Hartree-Fock predicts that substitutional H on the O site (H_O) (site 1 of 3) in alpha-LaB3O6 (sublattice concentration 1/36) has a net magnetic moment of the simulation cell (spin only) of 1 Bohr magnetons and a maximum site-projected spin moment of 0.160 Bohr magnetons.
When undoped ScVO4 (I41/amd) is measured, the optical gap is 3.49 eV (77 K, lowest band of the luminescence excitation spectrum). r2SCAN predicts that a neutral vacant vanadium site (Va_V) in ScVO4 (P2/c) (48-atom host supercell) has a calculated largest Eg near the Fermi energy of 0.601 eV and a calculated electronic gap between occupied and empty levels of 0.601 eV.